barium yttrium gallium oxide (Ba6Y2Ga4O15) (space group P2/c, no. 13)
functional: HSE
V/N: 16.2 Å³ per atom

Ag16Cu8AuP7Se32 (space group P1)
functional: r²SCAN
V/N: 22.9 Å³ per atom

nickel vanadium oxide (Ni2V4O9) (space group P-3c1, no. 165)
functional: r²SCAN+rVV10
V/N: 9.6 Å³ per atom

Li2Mg6Cu intermetallic (space group P-3m1, no. 164)
functional: r²SCAN
V/N: 19.3 Å³ per atom

zinc zirconium nitride (ZnZr6N3) (space group P21/m, no. 11)
functional: r²SCAN
V/N: 16.0 Å³ per atom

orthorhombic CuGeO3 (space group Pmma)
functional: r²SCAN+U+rVV10
V/N: 11.6 Å³ per atom
measured: volume 11.95 Å³/atom (diffraction)

Co2Mn3O8 (space group Pmn21)
functional: r²SCAN+U
V/N: 10.1 Å³ per atom
measured: volume 10.16 Å³/atom (diffraction)

GeSiO4 (space group P3121, no. 152)
functional: r²SCAN+rVV10
V/N: 12.7 Å³ per atom